Computed values

MACE-MPA-0 (machine-learned potential) run on tetragonal zirconium oxysulfide, -1.2% biaxial strain in the (110) plane finished: mean atomic volume = 13.7 Å³/atom [observed: unstrained ZrOS (P213): volume = 15.40 Å³/atom (diffraction)]
PET-OMAD-S (machine-learned potential) run on rutile-type ruthenium dioxide, -1.2% biaxial strain in the (001) plane finished: mean atomic volume = 10.1 Å³/atom [observed: unstrained RuO2 (P42/mnm): volume = 10.46 Å³/atom (diffraction)]
PET-MAD-S 1.6 (machine-learned potential) run on ZrWO5 (space group Pm), -3% biaxial strain in the (100) plane finished: mean atomic volume = 13.0 Å³/atom
PET-OMat-S (machine-learned potential) run on SnSiGe₂ (space group P3m1) finished: mean atomic volume = 25.8 Å³/atom
DFT (LDA) run on ZnCo₃C (space group Pm3̄m) finished: mean atomic volume = 9.8 Å³/atom
DFT-PBEsol run on LiBiV₄O₁₂ (space group P1̄), at 5 GPa finished: mean atomic volume = 11.2 Å³/atom
SevenNet-l3i5 (machine-learned potential) run on K₂Zn₆O₇ (space group P4₂/mnm) finished: mean atomic volume = 13.7 Å³/atom [observed: K2Zn6O7 (P42nm): volume = 13.20 Å³/atom (diffraction)]
DFT-r2SCAN run on ScGaGeO (space group R3̄m) finished: mean atomic volume = 16.5 Å³/atom
DFT-PBEsol run on GaAlP₂ (space group R3m) finished: mean atomic volume = 20.3 Å³/atom
PET-OMat-S (machine-learned potential) run on Sn2CSi (space group P3m1), +2.4% uniaxial strain along [0001] finished: mean atomic volume = 22.3 Å³/atom
DFT-PBEsol run on Au (space group Im-3m) (remark: doubtful) finished: mean atomic volume = 17.0 Å³/atom [observed: Au (Fm-3m): volume = 16.96 Å³/atom (diffraction)]
MACE-MPA-0+D3(BJ) (machine-learned potential) run on InAlN₂ (space group Cm), +1.5% uniaxial strain along [100] finished: mean atomic volume = 12.9 Å³/atom
DFT (LDA) run on Hf₃SnO₈ (space group P4̄3m), at 5 GPa finished: mean atomic volume = 10.4 Å³/atom
MACE-MPA-0 (machine-learned potential) run on NaTa₂O₅ (space group Cmmm) finished: mean atomic volume = 12.6 Å³/atom
DFT-PBEsol run on tribarium tungstate (Ba₃WO₆) (space group R3̄), +0.8% biaxial strain in the (0001) plane finished: mean atomic volume = 18.2 Å³/atom
DFT (LDA) run on Mg₂TiGeO₆ (space group R3), -2% biaxial strain in the (0001) plane finished: mean atomic volume = 9.5 Å³/atom
DFT-PBE run on HfSn₃Se₈ (space group R3̄m) finished: mean atomic volume = 27.9 Å³/atom
DFT-PBEsol run on Co₂GaAl (space group P4/mmm), +0.8% biaxial strain in the (100) plane finished: mean atomic volume = 11.6 Å³/atom
DFT-PBE run on cubic Laves phase CaPd₂ finished: mean atomic volume = 19.5 Å³/atom
MACE-MPA-0 (machine-learned potential) run on LiAg₂ (space group Fd3̄m) finished: mean atomic volume = 20.3 Å³/atom
MACE-MPA-0 (machine-learned potential) run on Sr₂HfZrO₆ (space group P4/mbm) finished: mean atomic volume = 14.2 Å³/atom
r²SCAN+rVV10 run on SnGeO3 (space group C2/m), +1.5% biaxial strain in the (001) plane finished: mean atomic volume = 13.7 Å³/atom
PET-OMat-S (machine-learned potential) run on Li₂RhGa (space group F4̄3m), -3% biaxial strain in the (001) plane finished: mean atomic volume = 13.3 Å³/atom [observed: unstrained Li2RhGa (F-43m): volume = 13.72 Å³/atom (diffraction)]
MACE-MPA-0 (machine-learned potential) run on HfZrSi₂O₈ (space group P2) finished: mean atomic volume = 10.1 Å³/atom
WC run on sodium metasilicate (Na₂SiO₃) (space group Cmc2₁), -1% biaxial strain in the (010) plane finished: mean atomic volume = 12.8 Å³/atom [observed: unstrained Na2SiO3 (Cmc21): volume = 12.58 Å³/atom (diffraction)]
revTPSS run on rock-salt InN (space group Fm-3m) finished: mean atomic volume = 12.8 Å³/atom [observed: InN (P63mc): volume = 15.39 Å³/atom (diffraction)]
DFT-PBEsol run on InAg₃O₂ (space group R3̄m), at 7.5 GPa finished: mean atomic volume = 16.5 Å³/atom
DFT-PBEsol run on AgTaP₂ (space group R3̄m), at 2.5 GPa finished: mean atomic volume = 16.1 Å³/atom
GFN1-xTB (tight binding) run on tungsten (W), -0.5% biaxial strain in the (110) plane finished: mean atomic volume = 17.0 Å³/atom [observed: unstrained W (Im-3m): volume = 15.85 Å³/atom (298 K, diffraction)]
DFT-PBEsol run on Hf₂CN (space group R3̄m), +3% biaxial strain in the (11-20) plane finished: mean atomic volume = 12.3 Å³/atom
DFT-PBEsol run on Ga₃Al₂As₄Sb (space group R3m), -0.8% biaxial strain in the (0001) plane finished: mean atomic volume = 23.7 Å³/atom
PET-OMAD-S (machine-learned potential) run on ThCr2Si2-type LaPd₂As₂, +2% biaxial strain in the (001) plane finished: mean atomic volume = 19.5 Å³/atom